When trilithium phosphide (Li$_{3}$P) in Fm$\bar{3}$m is calculated with PW91, the bulk modulus B is 44 GPa. In experiments on Li3P (hexagonal Na3As-type, P63/mmc), the bulk modulus is 30 GPa (powder, 300 K, XRD pressure-volume data).
We ran MEAM (force field) on Fe$_{2}$CoNi in P4/mmm and found that its bulk modulus B is 196 GPa.
We ran DFT-PBEsol on MgHgZnO3 in P3m1 and found that its bulk modulus B is 114 GPa.
We ran revPBE on trigonal tellurium in P3$_{1}$21 (remark: doubtful: it relaxed to a cell whose proportions differ from the given one's by over 8%) and found that its bulk modulus B is 10 GPa. When it is measured, the bulk modulus is 23 GPa (298 K).